First-principles data

Q: What does DFT (PBEsol) give for orthorhombic Rb2PbO3 (space group Cmc2_1)?
A: The cell volume per atom is 20.2 Å3/atom.
Experimentally, it has a volume of 20.34 Å³/atom (diffraction).

Task: estimate the r2SCAN-L result for HfZrCoNi (space group Amm2).
Answer: cell volume per atom 16.1 Å3/atom

Q: What does BEEF-vdW give for trigonal Ga2AlAsSb2 (space group P3m1) (+2.25% uniaxial strain along [0001])?
A: The cell volume per atom is 28.9 Å3/atom.

Q: What does PET-OMAD-S (machine-learned potential) give for IrAl7 (space group Pmmm)?
A: The cell volume per atom is 15.3 Å3/atom.

Q: What does r2SCAN+SOC give for Ca2HfZr3Ir4 (space group C222)?
A: The cell volume per atom is 22.3 Å3/atom.

Task: estimate the DFT (PBEsol) result for tetragonal Li3PSe4 (space group I-42m).
Answer: cell volume per atom 22.4 Å3/atom

Task: estimate the r2SCAN+D3(BJ)-ATM result for orthorhombic Rb3Li2I5 (space group Immm).
Answer: cell volume per atom 37.8 Å3/atom

Q: What does DFT (PBEsol) give for Li2Mg2SbAs (space group P4mm)?
A: The cell volume per atom is 21.8 Å3/atom.